CaCd2 (I4/mmm) | AM05 | lowest Γ-point phonon frequency excluding acoustic modes (imaginary reported as negative): 110.4 1/cm
AlInP2 (P3m1), in the unit cell of GaAlP2 | PET-MAD-S 1.6 (machine-learned potential) | bulk modulus B0: 122 GPa
gamma-MgH2, +2% equibiaxial strain in (001), other strain components zero | SevenNet-l3i5 (machine-learned potential) | strain energy: 2.587 meV atom⁻¹ | average in-plane stress (tensile positive): 2.004 GPa
Mn3PtN (P-4m2), -3.6% biaxial strain in the (001) plane | PET-OMat-S (machine-learned potential) (remark: doubtful) | V/N: 12 A^3/atom; vs expt.: unstrained Mn3PtN (Pm-3m): volume = 12.53 Å³/atom (diffraction)
β′-ZnAu | RPBE | polycrystalline Poisson's ratio ν (Hill average): 0.418
anatase-type ZrO2 (I41/amd), +3% biaxial strain in the (001) plane, other dimensions held | HSE06@PBE | theoretical lowest direct band-gap energy E_dir: 5.840 eV; vs expt.: unstrained ZrO2 (monoclinic, P21/c): smallest direct gap = 5.3 eV (electron energy loss spectroscopy)
GaIn5N6 (P3m1), biaxially strained by +1.5% in the (0001) plane | DFT (PBEsol) | theoretical band gap: 0.0 eV
PdPt3Ge2Si2 (Pm), biaxially strained by +3% in the (001) plane | DFT (PBEsol) | cell parameter a: 5.870 angstrom | length of lattice vector b: 3.703 angstrom | c-axis length: 5.837 angstrom | ρ: 11.69 g/cc | mean nearest-neighbour distance: 2.465 angstrom | shortest Ge–neighbor distance in the first coordination shell: 2.499 angstrom
TiCrC2 (R-3m), +1.6% biaxial strain in the (0001) plane | DFT (PBEsol) | cell parameter a: 2.977 angstrom | c-axis length: 14.28 angstrom | ρ: 5.630 g/cc | mean nearest-neighbour distance: 2.073 angstrom | shortest Ti–neighbor distance in the first coordination shell: 2.128 angstrom | longest Ti bond length in the first coordination shell: 2.128 angstrom
In2SeS (P-6m2), -1.6% biaxial strain in the (0001) plane | HSE06@PBE | theoretical band gap: 1.5 eV
sodalite-type MgO | DFT (PBE) | total (electronic + ionic) dielectric constant: 5; vs expt.: MgO (phase not stated): static permittivity = 9.8 (single crystal, 80 K, at 8 GHz)
WAsBr (P-6m2) | PBE+D3(BJ) | ρ: 9.595 g/cc | mean nearest-neighbour distance: 2.601 angstrom | cell parameter a: 3.201 angstrom | c-axis length: 26.43 angstrom